Calculated properties

WAl3N4 (space group P-6m2)
functional: GGA-PBEsol
average volume per atom: 9.0 Å³ per atom

Mg2Zn3O5 (space group R3m), -2% biaxial strain in the (10-10) plane
functional: MACE-MPA-0 (machine-learned potential)
average volume per atom: 12.1 Å³ per atom

KF (space group Fm-3m)
functional: PET-OMAD-S (machine-learned potential)
average volume per atom: 18.7 Å³ per atom
experiment: volume 19.11 Å³/atom (diffraction)

ZnTe (space group F-43m)
functional: GGA-PBE
average volume per atom: 29.5 Å³ per atom
experiment: volume 28.22 Å³/atom (diffraction)

AgAl (space group P-6m2), +1.6% biaxial strain in the (0001) plane
functional: PET-OMat-S (machine-learned potential)
average volume per atom: 17.2 Å³ per atom
experiment: unstrained AgAl (R-3m): volume 17.18 Å³/atom (diffraction)

B1 KCl
functional: r²SCAN
average volume per atom: 31.1 Å³ per atom
experiment: volume 30.94 Å³/atom (diffraction)

L12 Fe3Ga (space group #221)
functional: GGA-PBE
average volume per atom: 12.2 Å³ per atom
experiment: volume 12.67 Å³/atom (diffraction)

Sr3Zr2SnO9 (space group #123)
functional: SevenNet-l3i5 (machine-learned potential)
average volume per atom: 14.5 Å³ per atom

ZnTlGaO4 (space group #160)
functional: PW91
average volume per atom: 12.9 Å³ per atom

Pb2MoO5 (space group #12), uniaxial strain ε = +2% along [100]
functional: PET-MAD-S 1.6 (machine-learned potential)
average volume per atom: 17.6 Å³ per atom
experiment: unstrained Pb2MoO5 (C2/m): volume 16.98 Å³/atom (diffraction)

K2FBr (space group Amm2), at 8 GPa
functional: GGA-PBEsol
average volume per atom: 21.8 Å³ per atom

Cs2RbBiF6 (space group Fm-3m), +1.6% biaxial strain in the (001) plane
functional: r²SCAN
average volume per atom: 24.2 Å³ per atom
experiment: unstrained Cs2RbBiF6 (Fm-3m): volume 22.96 Å³/atom (diffraction)

InGaP2 (space group #156), -1.6% isotropic strain within the (0001) plane
functional: PBE+D3
average volume per atom: 22.7 Å³ per atom

PdIrSi (space group Amm2)
functional: PET-OMat-S (machine-learned potential)
average volume per atom: 14.5 Å³ per atom

HfS3 (space group #11)
functional: PBE+D3(BJ)
average volume per atom: 19.8 Å³ per atom

CoFe (space group #65), -1% isotropic strain within the (001) plane
functional: EAM (force field)
average volume per atom: 11.2 Å³ per atom
experiment: unstrained CoFe (Pm-3m): volume 11.66 Å³/atom (diffraction)

NaAgO (space group I4/mmm)
functional: PET-OMat-S (machine-learned potential)
average volume per atom: 17.8 Å³ per atom
experiment: volume 17.43 Å³/atom (diffraction)

HfCoSi (space group #216)
functional: GGA-PBEsol
average volume per atom: 15.6 Å³ per atom

PdSi (space group #216)
functional: PET-OMAD-S (machine-learned potential)
average volume per atom: 19.5 Å³ per atom
experiment: PdSi (Pnma): volume 14.65 Å³/atom (diffraction)

Co2PtNi5 (space group #65)
functional: MACE-MPA-0 (machine-learned potential)
average volume per atom: 11.6 Å³ per atom

W4MnFeB4 (space group #83)
functional: GGA-PBEsol
average volume per atom: 10.4 Å³ per atom

PtPdSnSi (space group #26)
functional: RPBE
average volume per atom: 18.5 Å³ per atom

Pb9TiO11 (space group #75)
functional: PBE+D3(BJ)
average volume per atom: 18.4 Å³ per atom

SnGeTe2 (space group #8)
functional: revPBE
average volume per atom: 32.7 Å³ per atom